First-principles data

According to PET-MAD-S 1.6+D3(BJ) (machine-learned potential), a two-dimensional crystal of BiSbTe₃ in R3m, rhombohedral (1 layer) has a cleaving energy of 0.35 J/m2.

According to r2SCAN+D3(BJ), the (110) surface plane of zinc blende BP in F-43m, cubic (11.2 Å film) (remark: doubtful: it includes the strain energy of another functional's geometry) has an E_surf of 2.35 J/m2.

At the PBE+D3(BJ) level, a two-dimensional crystal of PdTaNbSe₆ in Cm, monoclinic (2 layers) shows a cleaving energy of 0.56 J/m2.

At the PBE+D3(BJ) level, neutral sulfur on the chlorine site (S(Cl)) in NbS₂Cl₂ in C2/m, monoclinic (30-atom cell) shows a total spin magnetic moment of the cell of 1 μB and a maximum site-projected spin moment of 0.321 μB.

At the HSE06@PBE level, the (110) surface plane of ZnSe (8.0 Å film) shows a computed lowest direct bandgap of 2.869 eV. As measured, bulk ZnSe (cubic, F-43m) has a band gap of 2.67 eV (300 K).

At the PBEsol level, a cadmium-on-arsenic substitution (Cd(As)) in Ba₃LaAs₂ in C2/m, monoclinic (1 in 10) shows a cell length a of 6.854 Å, a unit-cell parameter b of 17.50 Å, a cell length c of 4.691 Å, a doped-site bond distance d_avg, averaged over the 9 nearest neighbours of 3.505 Å and a volumetric strain based on volume per atom of 2.149 %.

At the PBE level, the (001) surface plane of scheelite-type CaMoO₄ in I4₁/a, tetragonal (8.5 Å film) (remark: doubtful: it includes the strain energy of another functional's geometry) shows an E_surf of 0.42 J/m2.

According to LDA, GeSb₂STe₃ in R3m, rhombohedral (remark: without LO-TO splitting) has a highest phonon wavenumber at q = 0 (without LO–TO splitting) of 217 cm⁻¹.

According to PET-OMat-S (machine-learned potential), a neutral Ir vacancy in LaIrSi3 in I4mm (25-atom cell, from the pure elements) has a ΔE_f of 3.89 eV.

At the rev-vdW-DF2 level, neutral niobium on the tungsten site (Nb(W)) (site 1 of 2) in NbW₂MoS₈ in P3m1, trigonal (36-atom cell) (remark: doubtful) shows an average DOS within approximately ±0.4 eV of the Fermi level of 0.263 states/eV per atom.

At the MACE-MPA-0 (machine-learned potential) level, neutral silicon on the carbon site (Si(C)) (site 5 of 5) in TaSi₄C₅ in R3m, rhombohedral (40-atom cell, from the pure elements) shows a ΔE_f of 3.14 eV.

According to revTPSS, the (11-20) surface plane of MgHgTe₂ in R3m, rhombohedral (4.6 Å film) (remark: doubtful: it includes the strain energy of another functional's geometry) has an E_surf of 0.19 J/m2.

At the SevenNet-l3i5+D3(BJ) (machine-learned potential) level, BeF2 in P6222 shows a V/N of 12.3 A^3/atom. In the lab, BeF2 (P6222) shows a volume of 12.43 Å³/atom (diffraction).

At the PBE level, the (11-20) surface plane of ZrTi₂NbN₄ in R3m, rhombohedral (6.1 Å film) (remark: doubtful: it includes the strain energy of another functional's geometry) shows an E_surf of 2.44 J/m2.

According to PBE, the (100) surface plane of SnSiO₄ in P-42₁m, tetragonal (6.8 Å film) has a mean NN distance of 1.756 Å, a film thickness measured between the outermost atomic centers of 6.549 Å and a shortest interatomic distance d_min of 1.652 Å.

At the rev-vdW-DF2 level, a two-dimensional crystal of TaTi₂Se₆ in C2/m, monoclinic (1 layer) shows an average DOS within approximately ±0.2 eV of the Fermi level of 0.460 states/eV per atom.

At the PBEsol level, CdTe (remark: doubtful) shows an orientationally averaged electronic relative permittivity ε_r,∞ of 9.828 and a mean long-wavelength refractive index of 3.135. Experiment gives CdTe (F-43m) an electronic permittivity of 7.3 and a refractive index of 2.84 (single crystal, infrared).

At the RPBE level, a neutral Zn vacancy (site 1 of 2) in Mg2CdZnTe4 in P1 (32-atom cell) (remark: doubtful) shows a total spin magnetic moment of the cell of 0.485 μB and a maximum site-projected spin moment of 0.063 μB.

At the PBE level, Pb4SnSeTe3S in Imm2 (remark: doubtful) shows a directionally averaged hole effective mass (harmonic mean) of 0.122 m_0.

At the r2SCAN level, a gallium-on-aluminum substitution (Ga(Al)) in RuPtAl₂ in Fm-3m, cubic (12.5% Ga) shows an average DOS within approximately ±0.4 eV of the Fermi level of 0.315 states/eV per atom.

According to PBEsol, neutral arsenic on the phosphorus site (As(P)) (next to 4 Al) in InAl₄P₃As₂ in R3m, rhombohedral (40-atom cell) (remark: doubtful) has a computed max. energy gap near E_F of 1.120 eV.

At the PBEsol level, a sheet of rhombohedral Bi2Se3 in R-3m (1 layer) shows a computed lowest direct bandgap of 1.241 eV. Experiment gives Bi2Se3 (tetradymite-type layered, R-3m) an optical gap of 0.58 eV (few layers, film, 4 layers, optical absorption).

At the AM05 level, an oxygen-on-nitrogen substitution (O(N)) (next to 3 Si) in Ge₃Si₃N₈ in R3, rhombohedral (1 in 16) (remark: doubtful: it includes the strain energy of another functional's geometry) shows a ΔE_sub of 0.45 eV.

According to HSE06, the (10-10) surface plane of AlN (8.1 Å film) has a computed lowest direct bandgap of 3.781 eV. Measurements on bulk AlN (adamantine, P63mc) find a band gap of 6.2 eV (300 K).

According to LDA, the (010) surface plane of Ge₂N₂O in Cmc2₁, orthorhombic (11.7 Å film) (remark: doubtful: it includes the strain energy of another functional's geometry) has an E_surf of 1.77 J/m2.

At the PBE level, Al substituting for B in a sheet of BN (1 in 16) (remark: doubtful) shows an electron affinity of 2.04 eV.

According to PBE+D3(BJ), BiSb₃Te₆ in Cm, monoclinic has a V/N of 31.3 A^3/atom.

At the PBEsol level, the (100) surface plane of polar orthorhombic ZrO₂ (7.9 Å film) (remark: doubtful: the cells may differ in a second way, such as a distortion that only some of them made, so their differences needn't come from the stated change) shows a mean NN distance of 2.013 Å and a shortest interatomic distance d_min of 2.007 Å.

According to PBEsol, InCu₇O₄ in P2/m, monoclinic has a cell length a of 4.292 Å, a unit-cell parameter b of 5.762 Å and a cell length c of 6.830 Å.

At the LAK level, a substitutional hafnium dopant (Hf(Mo)) in Mo (1 in 32) shows an average DOS within approximately ±0.4 eV of the Fermi level of 0.526 states/eV per atom.

According to PBE, a neutral vacancy on the nitrogen sublattice (V(N)) in WC-type NbN (36-atom cell, Nb-rich) has a ΔE_f of 1.94 eV.

According to WC, Co3Ni2 in C2/m has an average DOS within approximately ±0.2 eV of the Fermi level of 0.970 states/eV per atom, a degree of spin polarisation around E_F of -66.92 % and a maximum site-projected spin moment of 1.684 μB.